At the r2SCAN meta-GGA level, monoclinic Hf2ZrNiPd3As4 (Pm, No. 6) shows a mean Bader basin volume (Hf) of 13.8 Å³, a mean Bader basin volume (Zr) of 13.9 Å³, a mean Bader basin volume (Ni) of 13.5 Å³, a mean Bader basin volume (Pd) of 17.9 Å³ and a mean Bader basin volume (As) of 20.9 Å³.
According to r²SCAN+U+rVV10, trigonal Rb2CuVCl6 (P-3m1, No. 164) has an other spins edge below the valence band top of 0.11 eV and an other spins edge above the conduction band bottom of 1.47 eV.
According to r²SCAN+rVV10, monoclinic BaAuSbTe3 (P2_1/m, No. 11) has a mean Bader charge (Ba) of 1.38 e, a mean Bader charge (Au) of -0.29 e, a mean Bader charge (Sb) of 0.74 e and a mean Bader charge (Te) of -0.61 e.
At the r2SCAN meta-GGA level, orthorhombic ordered Ta0.75Nb0.25Mo2 (Immm, No. 71) shows a wavelength (dip in reflectance) of 530 nm and a reflectance (dip in reflectance) of 54 %.
According to r²SCAN+U, TlNpPuO6 (C2/m) has an electrons per atom (filled shells, Np 5f) of 3.6, a band centre from the valence band top (filled shells, Np 5f) of -1.73 eV, an electrons per atom (filled shells, Pu 6d) of 1.5, a band centre from the valence band top (filled shells, Pu 6d) of -3.43 eV, an electrons per atom (filled shells, Pu 5f) of 4.6 and a band centre from the valence band top (filled shells, Pu 5f) of -1.70 eV.
At the r2SCAN meta-GGA level, orthorhombic Pd2RhSi (Fmmm, No. 69) shows an interband ε2 (0.5 eV) of 65, an interband ε2 (0.75 eV) of 42, an interband ε2 (1 eV) of 36, an interband ε2 (1.25 eV) of 33, an interband ε2 (1.5 eV) of 33 and an interband ε2 (2 eV) of 27.
At the r2SCAN meta-GGA level, orthorhombic La2AgSi3 (Fmmm, No. 69) shows an electrons per atom (filled shells, Si 3p) of 2.9 and a band centre from the Fermi level (filled shells, Si 3p) of -3.22 eV.
At the r²SCAN+rVV10 shifted to the HSE06 gap level, monoclinic Ti2TeSe6 (C2/m, No. 12) shows a calculated onset above band gap of 0.39 eV, an onset of direct absorption at 10 per μm of 1.12 eV, a direct absorption at 589 nm of 35 per μm and an efficiency of an ideal solar cell 0.5 μm thick by direct absorption of 8.5 %.
At the r²SCAN with spin–orbit coupling level, monoclinic SrScH5 (C2/c, No. 15) shows a r2SCAN gap with the coupling of 1.86 eV.
According to r2SCAN meta-GGA, monoclinic Rb2Gd4Cu4S9 (C2/m, No. 12) has a volume of 22.2 Å³/atom. In the lab, it shows a volume of 22.10 Å³/atom (diffraction).
According to r²SCAN+U+rVV10, RbTl2CuCl5 (I422) has a sizes of spin moments (with spin-orbit coupling, Cu) of 0.54 μB.
According to r2SCAN meta-GGA, Na3PaNp2N6 (C2/m) has an electrons per atom (filled shells, Np 5f) of 3.8, a band centre from the valence band top (filled shells, Np 5f) of -1.22 eV, an electrons per atom (filled shells, N 2p) of 3.8 and a band centre from the valence band top (filled shells, N 2p) of -2.75 eV.
At the r2SCAN meta-GGA level, tetragonal RhPdPt2 (P4/mmm, No. 123) shows a permittivity at 633 nm (ε1) of -23 and a permittivity at 633 nm (ε2) of 25.
According to r2SCAN meta-GGA, tetragonal VCoPt6 (P4/mmm, No. 123) has a sizes of spin moments (with spin-orbit coupling, V) of 1.35 μB and a sizes of spin moments (with spin-orbit coupling, Co) of 2.28 μB.
At the r2SCAN meta-GGA level, hexagonal Ba5Ga3Al2Sn (P-6m2, No. 187) shows a wavelength (dip in reflectance) of 490 nm and a reflectance (dip in reflectance) of 46 %.
According to r2SCAN meta-GGA, tetragonal ordered SrCu2Sn0.5Ge1.5 (P-4m2, No. 115) has a mean Bader basin volume (Sr) of 18.2 Å³, a mean Bader basin volume (Cu) of 16.5 Å³, a mean Bader basin volume (Sn) of 23.8 Å³ and a mean Bader basin volume (Ge) of 22.1 Å³.
At the r2SCAN meta-GGA level, GaAl7O12 (R-3) shows a r2SCAN gap without the coupling of 6.36 eV.
At the r2SCAN meta-GGA level, orthorhombic Ir2In3 (Immm, No. 71) shows a calculated band gap with spin-orbit coupling of 0.00 eV.
According to r2SCAN meta-GGA, trigonal BaPtNpO6 (P312, No. 149) has a calculated band gap of 1.77 eV.
According to r2SCAN meta-GGA, hexagonal Ti4InAsN2 (P-6m2, No. 187) has an interband ε2 (0.5 eV) of 71, an interband ε2 (0.75 eV) of 43, an interband ε2 (1 eV) of 34, an interband ε2 (1.25 eV) of 28, an interband ε2 (1.5 eV) of 24 and an interband ε2 (2 eV) of 20.
According to r2SCAN meta-GGA, Tm4Rh7Ge6 (Im-3m) has a states at the Fermi level per eV per atom of its element (Tm 5d) of 0.50, a states at the Fermi level per eV per atom of its element (Rh 4d) of 0.45, a states at the Fermi level per eV per atom of its element (Ge 4s) of 0.030 and a states at the Fermi level per eV per atom of its element (Ge 4p) of 0.30.
According to r2SCAN meta-GGA, monoclinic ordered Rb1.5K0.5RhO3 (C2/m, No. 12) has a mean Bader charge (Rb) of 0.86 e, a mean Bader charge (K) of 0.86 e, a mean Bader charge (Rh) of 1.18 e and a mean Bader charge (O) of -0.97 e.
According to r2SCAN meta-GGA, orthorhombic AcMg2TaN4 (Pmn2_1, No. 31) has a mean Bader charge (Mg) of 1.69 e, a mean Bader charge (Ac) of 2.04 e, a mean Bader charge (Ta) of 2.42 e and a mean Bader charge (N) of -1.96 e.
According to r2SCAN meta-GGA, rhombohedral Li3Pd3Al2 (R3m, No. 160) has a nearest neighbours (Pd–Al) of 2.56 Å, a nearest neighbours (Li–Li) of 2.59 Å and a nearest neighbours (Li–Pd) of 2.60 Å.
According to r2SCAN meta-GGA, Hf3Ru5B2 (P4/mbm) has a field gradient Vzz (B) of 0.10 ×10²¹ V/m², a field gradient's asymmetry (B) of 0.02, a quadrupole coupling size (B) of 0.100 MHz and a highest NQR line (B) of 0.050 MHz.
According to r²SCAN+rVV10, monoclinic (NH3)2·H2O (P2_1/c, No. 14) has a nearest neighbours (H–O) of 1.00 Å and a nearest neighbours (N–H) of 1.02 Å.
At the r2SCAN meta-GGA level, tetragonal TiFeCo2 (P4/mmm, No. 123) shows a mean interband ε2 from 800 to 2500 nm of 16.
At the HSE06 hybrid DFT level, orthorhombic RbGd2AgS4 (Cmcm, No. 63) shows a calculated band gap of 2.24 eV.
According to r2SCAN meta-GGA, SrRh2P4 (I4/mmm) has a mean Bader basin volume (Sr) of 18.8 Å³, a mean Bader basin volume (Rh) of 19.3 Å³ and a mean Bader basin volume (P) of 17.8 Å³.
At the HSE06 hybrid DFT level, triclinic Li9CrN5 (P-1, No. 2) shows a calculated band gap of 2.24 eV.
At the r2SCAN meta-GGA level, monoclinic Pd8GeTe2 (C2/m, No. 12) shows a formation energy of -0.33 eV/atom.
According to r²SCAN+rVV10, triclinic C18H18AuN6NaO2S6 (P-1, No. 2) has a nearest neighbours (Na–O) of 2.28 Å and a nearest neighbours (Au–S) of 2.32 Å.